DFT results

compound & symmetry & system & functional & remark & result & lab value \\
\hline
HgAsP & R3m, no. 160 & (11-20) surface, 5.1 Å thick & DFT (r2SCAN) & - & ionization energy 5.00 eV & - \\
Ag2Al2SSe3 & C2, no. 5 & (100) surface, 16.3 Å thick & SCAN & - & ionization energy 6.49 eV & - \\
TiMnFeCo & F-43m, no. 216 & (110) surface, 8.1 Å thick & DFT (r2SCAN) & doubtful & workfunction 4.59 eV & - \\
AsS2 & - & neutral missing S atom (next to 2 As) in a sheet, supercell of 30 atoms & vdW-DF-C09 & doubtful & ionization energy 5.41 eV & - \\
Cd4ZnS3Se2 & Cm & (010) surface, 4.1 Å film & DFT (r2SCAN) & - & ionization energy 6.15 eV & - \\
Pd2B & Pnnm, no. 58 & (110) surface, 10.4 Å thick & DFT (r2SCAN) & - & calculated band-gap energy 0.00 eV & - \\
KLaTi2O6 & Imm2, no. 44 & substitutional P impurity at the O site (site 2 of 3), substituted fraction x = 1/24 & r2SCAN+D3(BJ)-ATM & - & total spin moment per cell 1 μB; largest single-site spin moment (m_max) 0.472 μB & - \\
Y3RhNi & P21/m, no. 11 & (010) surface, 11.8 Å thick & PET-OMat-S (machine-learned potential) & - & E_surf 1.02 J m⁻² & - \\
HfV8Mo3 & P3m1, no. 156 & neutral missing Mo atom (next to 4 Mo and 12 V), supercell of 36 atoms & DFT-PBEsol & - & DOS within ~0.4 eV of EF 1.069 states/eV per atom & - \\
InGaPAs & Pmm2, no. 25 & (010) surface, 10.2 Å thick & DFT-PBEsol & - & ionization energy 4.82 eV & - \\
Rh2PdSi2 & P4/mbm, no. 127 & (101) surface, 10.3 Å thick & DFT-PBEsol & - & workfunction 4.79 eV & - \\
CoPt4Zn & P4/mmm, no. 123 & (110) surface, 5.8 Å thick & PBEsol+SOC & - & workfunction 5.34 eV & - \\
Rb4AlInGa4 & Imm2, no. 44 & - & DFT-PBEsol & - & atomic volume 30.7 Å³/atom & - \\
SrMg2P2O8 & P-3, no. 147 & (10-11) surface, 7.8 Å thick & DFT (r2SCAN) & - & ionization energy 6.63 eV & - \\
YNi4ZnSn2 & R-3m & (11-20) surface, 8.4 Å film & HISS & - & DOS within ~0.2 eV of EF 0.467 states/eV per atom & - \\
PdPt3Ge2 & Pmc21 & - & DFT-PBEsol & - & DOS within ~0.4 eV of EF 0.199 states/eV per atom & - \\
In5P3As2 & C2 & - & DD-PBE0 & - & calculated widest band gap in the vicinity of the Fermi level 0.730 eV; calculated highest occupied to lowest unoccupied eigenvalue gap 0.730 eV & In5P3As2 (alloy, F-43m): band gap = 0.93 eV (film, 4 K, photoluminescence) \\
AgCu2Al2 & P4/mbm, no. 127 & (101) surface, 10.3 Å thick & DFT (r2SCAN) & - & E_surf 1.25 J m⁻² & - \\
ScInSe2 & R3m & (11-20) surface, 9.6 Å film & hybrid DFT (HSE06) & - & electron affinity χ 3.57 eV & - \\
MgPb2SnS4 & P-1, no. 2 & substitutional Bi impurity at the Mg site, substituted fraction x = 1/4 & DFT (r2SCAN) & - & unit-cell parameter a 4.064 angstrom; b-axis length 7.164 angstrom; unit-cell edge length c 7.146 angstrom; average distance from the dopant site to its 6 nearest neighbors 2.851 angstrom; change in cell volume per atom 2.269 % & - \\
Sc3P2 & Pnma, no. 62 & - & DFT (r2SCAN) & - & DOS within ~0.4 eV of EF 0.676 states/eV per atom & - \\
RaThN2 & P63/mmc, no. 194 & neutral missing Ra atom, 32-atom cell, chemical potentials of the pure elements & r2SCAN+D3(BJ)-ATM & doubtful: it includes the strain energy of another functional's geometry & formation energy E_f 3.50 eV & - \\
Mg8Ga & I4/mmm, no. 139 & (001) surface, 8.8 Å thick & hybrid DFT (HSE06) & doubtful: it includes the strain energy of another functional's geometry & E_surf 0.76 J m⁻² & - \\
Mg5La6Ag & Cmmm, no. 65 & (100) surface, 8.2 Å thick & hybrid DFT (HSE06) & doubtful: it includes the strain energy of another functional's geometry & E_surf 0.80 J m⁻² & - \\
LaNiCu2 & R3m, no. 160 & (11-20) surface, 6.2 Å thick & DFT (r2SCAN) & - & DOS within ~0.2 eV of EF 0.522 states/eV per atom & - \\
Ba2CuO3 & Immm, no. 71 & substitutional Ce impurity at the Ba site, substituted fraction x = 1/10 & DFT (r2SCAN) & - & ΔE_sub -2.31 eV & - \\
VMo6 & R-3m, no. 166 & (10-11) surface, 3.7 Å thick & HSE12s & - & DOS within ~0.2 eV of EF 0.749 states/eV per atom & - \\
MgAuZn2 & I4/mmm & - & PET-MAD-S 1.6 (machine-learned potential) & - & bulk modulus B0 80 GPa & - \\
Au4Ag3Sn2 & C2/m, no. 12 & (001) surface, 17.1 Å thick & DFT (r2SCAN) & - & DOS within ~0.2 eV of EF 0.276 states/eV per atom & - \\
Hf4Se3STe4 & Cm, no. 8 & - & r2SCAN+D3(BJ) & - & mixing energy relative to HfSTe and HfSeTe in the P2/m structure 0.927 meV atom⁻¹ & - \\
NbCo2Ni2Ag & Imm2, no. 44 & - & DFT (LDA) & doubtful & transverse elastic wave velocity in the polycrystal 3.320 km s⁻¹; ΘD (elastic) 484.8 K & - \\
K5CoPoO2 & P4/mmm, no. 123 & substitutional Te impurity at the Po site, substituted fraction x = 1/4 & B1WC & - & calculated widest band gap in the vicinity of the Fermi level 1.877 eV; calculated highest occupied to lowest unoccupied eigenvalue gap 1.877 eV; total spin moment per cell 8 μB; largest single-site spin moment (m_max) 1.842 μB & - \\